Simulation summary

MgAl2O4 spinel (Fd-3m)
functional: DFT-PBEsol
G_H: 98.10 GPa
Young's modulus (Voigt–Reuss–Hill average): 251.2 GPa
elastic stiffness constant C11: 265.8 GPa
elastic stiffness constant C12: 152.7 GPa
elastic stiffness constant C44: 141.9 GPa
experiment: shear modulus 110 GPa (spinel, 298 K), Young's modulus 238 GPa (spinel, ceramic, 5% porosity), C11 279 GPa (cubic, single crystal), C12 155.4 GPa (spinel, single crystal, 298 K, adiabatic, synthetic crystal, ultrasonic pulse-echo-overlap), C44 157.58 GPa (spinel, single crystal, 298 K)

A15 V3Si
functional: PET-OMAD-S (machine-learned potential)
G_H: 86.03 GPa
Young's modulus (Voigt–Reuss–Hill average): 224.0 GPa
elastic stiffness constant C11: 315.1 GPa
elastic stiffness constant C12: 125.2 GPa
elastic stiffness constant C44: 80.56 GPa
Hill-averaged Poisson ratio: 0.302
experiment: Young's modulus 213 GPa (ultrasonic), C11 287.3 GPa (A15, single crystal, 298 K), C12 151 GPa (single crystal, 77 K, ultrasonic), C44 81 GPa (A15), Poisson's ratio 0.298

Cu2 Pt1 Rh1 (I-4m2, no. 119)
functional: MACE-MPA-0 (machine-learned potential)
G_H: 61.66 GPa
Young's modulus (Voigt–Reuss–Hill average): 165.8 GPa
elastic stiffness constant C11: 210.4 GPa
elastic stiffness constant C12: 156.2 GPa
elastic stiffness constant C13: 153.4 GPa
elastic stiffness constant C33: 253.1 GPa

AlSb (F-43m), at 2 GPa
functional: PET-OMAD-S (machine-learned potential)
G_H: 29.94 GPa
Young's modulus (Voigt–Reuss–Hill average): 77.14 GPa
elastic stiffness constant C11: 87.33 GPa
elastic stiffness constant C12: 47.50 GPa
elastic stiffness constant C44: 39.34 GPa
Hill-averaged Poisson ratio: 0.288
experiment: AlSb (F-43m) at ambient pressure: shear modulus 33 GPa (polycrystal, 298 K), C12 43.41 GPa (single crystal, 298 K), Poisson's ratio 0.268 (isotropic average of measured elastic constants); AlSb (sphalerite, F-43m) at ambient pressure: C11 89.39 GPa (300 K, ultrasonic wave propagation), C44 41.55 GPa (300 K, ultrasonic wave propagation); AlSb (zincblende, F-43m) at ambient pressure: Young's modulus 79.4 GPa (isotropic polycrystal average)

chalcopyrite ZnSnAs2 (I-42d)
functional: DFT-PBE
G_H: 30.58 GPa
Young's modulus (Voigt–Reuss–Hill average): 77.16 GPa
elastic stiffness constant C11: 80.63 GPa
elastic stiffness constant C12: 40.43 GPa
elastic stiffness constant C13: 40.15 GPa
elastic stiffness constant C33: 82.78 GPa
experiment: Young's modulus 97.7 GPa

Os1 Se2 (Pa-3, no. 205)
functional: DFT-PBEsol
G_H: 115.3 GPa
Young's modulus (Voigt–Reuss–Hill average): 285.5 GPa
elastic stiffness constant C11: 385.6 GPa
elastic stiffness constant C12: 79.93 GPa
elastic stiffness constant C44: 95.31 GPa
Hill-averaged Poisson ratio: 0.238

Al3 Co1 Ni1 Ru1 (P4mm, no. 99)
functional: PET-OMAD-S (machine-learned potential)
G_H: 96.09 GPa
Young's modulus (Voigt–Reuss–Hill average): 244.4 GPa
elastic stiffness constant C11: 254.9 GPa
elastic stiffness constant C12: 154.9 GPa
elastic stiffness constant C13: 119.1 GPa
elastic stiffness constant C33: 310.8 GPa

B2NP (P3m1)
functional: PET-OMAD-S (machine-learned potential)
G_H: 163.9 GPa
Young's modulus (Voigt–Reuss–Hill average): 392.4 GPa
elastic stiffness constant C11: 382.4 GPa
elastic stiffness constant C12: 87.06 GPa
elastic stiffness constant C13: 106.8 GPa
elastic stiffness constant C33: 629.4 GPa

B1 Ga1 P2 (P3m1, no. 156)
functional: PET-OMAD-S (machine-learned potential)
G_H: 66.99 GPa
Young's modulus (Voigt–Reuss–Hill average): 166.2 GPa
elastic stiffness constant C11: 182.8 GPa
elastic stiffness constant C12: 69.43 GPa
elastic stiffness constant C13: 41.86 GPa
elastic stiffness constant C33: 298.5 GPa

Al1 H3 (R-3c, no. 167), -0.75% isotropic strain within the (0001) plane
functional: DFT-PBEsol
G_H: 48.72 GPa
Young's modulus (Voigt–Reuss–Hill average): 104.1 GPa
elastic stiffness constant C11: 91.68 GPa
elastic stiffness constant C12: -7.09 GPa
elastic stiffness constant C13: 20.13 GPa

α-MgH2
functional: DFT-PBEsol
G_H: 32.62 GPa
Young's modulus (Voigt–Reuss–Hill average): 80.85 GPa
elastic stiffness constant C11: 68.52 GPa
elastic stiffness constant C12: 41.20 GPa
elastic stiffness constant C13: 31.23 GPa

rhombohedral AgSbTe2
functional: PET-OMAD-S (machine-learned potential)
G_H: 21.59 GPa
Young's modulus (Voigt–Reuss–Hill average): 57.13 GPa
elastic stiffness constant C11: 84.67 GPa
elastic stiffness constant C12: 37.31 GPa
elastic stiffness constant C13: 43.45 GPa
elastic stiffness constant C33: 67.22 GPa